WMoGeSi3 in Cm; DFT-PBEsol; density of states within about 0.2 eV of the Fermi energy 0.103 states/eV per atom
PbMoO5 in Amm2, on the lattice of SnMoO5; DFT (LDA) (remark: doubtful); density of states within about 0.2 eV of the Fermi energy 0.075 states/eV per atom
3R graphite (C), started as R-3m (form 1); r2SCAN+rVV10; bulk modulus B0 167 GPa; vs measured: C (diamond, Fd-3m): bulk modulus 435 GPa
VW2N3 in R32, -1.2% biaxial strain in the (0001) plane; DFT (LDA); εzz (z normal to the (0001) plane) 0.648 %
PtCu5Al2 in R-3m, at 4 GPa; BLYP; density of states within about 0.2 eV of the Fermi energy 0.253 states/eV per atom
hexagonal HfB2; DFT-r2SCAN; volume per atom 9.9 Å³/atom; vs measured: volume 9.90 Å³/atom (diffraction)
HfSSe, sheet; DFT-r2SCAN (remark: doubtful); EA 4.92 eV
CuMnP in P4/nmm, +2.4% uniaxial strain along [100]; DFT-r2SCAN; magnetic moment 0.00 μB per atom
TiBr2 in P-3m1; PBE+D3(BJ); ρ 5.094 g/cm3; mean nearest-neighbour distance 2.614 angstrom; cell length a 3.450 angstrom; unit cell dimension c 6.567 angstrom; average distance from the Br site to its 3 nearest neighbors 2.614 angstrom; vs measured: density 4.66 g/cm³ (CdI2 type, X-ray diffraction), a = 3.629, c = 6.492 Å (CdI2 type)
Ba4HfZrTi2O12 in Amm2, -2% biaxial strain in the (100) plane; DFT-PBE; d_max from Zr to its first coordination shell 2.163 angstrom; εzz (z normal to the (100) plane) 1.284 %
LaAgOSe in P3m1; DFT-PBEsol (remark: doubtful: it includes the strain energy of another functional's geometry); ΔHf -1.64 eV atom⁻¹
Al2SeS in R3m; r2SCAN+D3(BJ); electron effective mass m* 0.50 m_e
Li2TaSbO6 in R-3; HSE06@PBE; calculated VBM–CBM gap 4.73 eV
HfTaCN in Pmm2; revTPSS; calculated VBM–CBM gap 0.00 eV
Cu2MnGaSe4 in I-4; DFT-PBE; cell length a 5.631 angstrom; unit cell dimension c 11.37 angstrom; ρ 5.227 g/cm3; mean nearest-neighbour distance 2.435 angstrom; shortest Cu–X distance (X in the first shell) 2.423 angstrom; d_max from Cu to its first coordination shell 2.426 angstrom
TiMoSi in P-62m; DFT-r2SCAN (remark: doubtful: it includes the strain energy of another functional's geometry); ΔHf -0.60 eV atom⁻¹
HfTi2VO8 in P-4m2, +1.2% biaxial strain in the (001) plane; DFT-PBEsol; cell length a 3.856 angstrom; unit cell dimension c 9.539 angstrom; ρ 5.305 g/cm3; mean nearest-neighbour distance 1.952 angstrom; shortest V–X distance (X in the first shell) 1.905 angstrom; d_max from V to its first coordination shell 1.947 angstrom
Ru5GeSi4 in R-3m; SevenNet-l3i5 (machine-learned potential); GH 56.49 GPa; E_VRH 158.2 GPa; elastic constant C11 337.7 GPa; elastic constant C12 224.8 GPa; elastic constant C13 228.6 GPa; elastic constant C33 338.3 GPa
Ga2SeS, sheet, +1% biaxial strain in its plane; PBE+SOC; EA 4.11 eV
ScTaB2 in Pmn21, -0.75% biaxial strain in the (010) plane; PET-OMat-S (machine-learned potential); strain-induced change in total energy 1.932 meV/atom; mean in-plane normal stress in the tension-positive convention -3.511 GPa
hexagonal VB2; WC; ΔHf -0.76 eV atom⁻¹; vs measured: formation enthalpy -212 kJ/mol (at 298 K, by solute-solvent drop calorimetry)
Bi2Sb4Te9, sheet, -1% biaxial strain in its plane; HSE06@PBE; ionization energy 5.27 eV
RuBi2FeO6 in C2/m; PET-OMat-S (machine-learned potential); lowest optical phonon frequency at Γ (imaginary shown as negative) -242.8 cm-1
HfZrSn2O8 in P-4m2; DFT-PBEsol; εs 10.9